Computed values

Nb (Im-3m); PBEsol; N(E) within ~0.4 eV of EF: 1.350 states/eV per atom; directionally averaged bare plasma frequency: 9.406 eV; ⟨ρλ⟩ (orientational average): 3.842 10⁻¹⁶ Ω m²; vs measured: plasma energy = 7.91 eV (from infrared Drude fit, optical), product of resistivity and mean free path = 3.72 10⁻¹⁶ Ω m² (the material constant of Mayadas et al.)
Sc4Cu3Au (Im-3m); PBEsol; N(E) within ~0.4 eV of EF: 0.816 states/eV per atom; maximum zone-centre phonon frequency ω_max of the modelled cell: 247.3 cm-1
Pd; PBEsol (remark: doubtful); N(E) within ~0.4 eV of EF: 1.627 states/eV per atom
PtAuCu6 (Fm-3m); PBE; N(E) within ~0.4 eV of EF: 0.278 states/eV per atom; shear modulus (VRH average): 57.67 GPa; VRH Young's modulus: 153.8 GPa; maximum zone-centre phonon frequency ω_max of the modelled cell: 229.8 cm-1; enthalpy of mixing ΔH_mix from the Pm-3m end members AuCu3 and PtCu3: -10.62 meV per atom; Poisson's ratio νH in the Hill approximation: 0.333
B2 MgAu (Pm-3m); PBEsol; N(E) within ~0.4 eV of EF: 0.276 states/eV per atom; maximum zone-centre phonon frequency ω_max of the modelled cell: 259.7 cm-1
Rb3W (Fm-3m, no. 225); PW91 (remark: doubtful); N(E) within ~0.4 eV of EF: 3.044 states/eV per atom
L1₂-ordered AgPd3; r2SCAN; N(E) within ~0.4 eV of EF: 0.841 states/eV per atom
ScTiN2 (P4/mmm), 1 + 1 superlattice; LDA; N(E) within ~0.4 eV of EF: 0.280 states/eV per atom
CoAl (R-3m, no. 166); PBEsol (remark: doubtful); N(E) within ~0.4 eV of EF: 0.427 states/eV per atom
body-centered cubic Ta; LDA; N(E) within ~0.4 eV of EF: 1.296 states/eV per atom
Ge; GFN1-xTB (tight binding); N(E) within ~0.4 eV of EF: 0.061 states/eV per atom; shear modulus (VRH average): 32.62 GPa; VRH Young's modulus: 84.61 GPa; elastic tensor component C11: 103.8 GPa; elastic tensor component C12: 52.28 GPa; elastic tensor component C44: 38.22 GPa; vs measured: shear modulus = 56.6 GPa (diamond, isotropic polycrystal average), Young's modulus = 138 GPa, C11 = 128.5 GPa (300 K), C12 = 48.3 GPa (single crystal, 300 K), C44 = 67.1 GPa (at room temperature, by ultrasonic waves, on a single crystal)
HfScN2 (P4/nmm), 2 + 2 superlattice; PBEsol; N(E) within ~0.4 eV of EF: 0.217 states/eV per atom
LiMg2Ag3 (P-3m1, no. 164); LAK; N(E) within ~0.4 eV of EF: 0.284 states/eV per atom
NiRhAl2 (P4/mmm, no. 123); LDA (VWN); N(E) within ~0.4 eV of EF: 0.493 states/eV per atom
ZrNbC2 (P4/mmm, no. 123); rSCAN; N(E) within ~0.4 eV of EF: 0.290 states/eV per atom
ZrScCo4Si4 (Cmmm); vdW-DF; N(E) within ~0.4 eV of EF: 0.653 states/eV per atom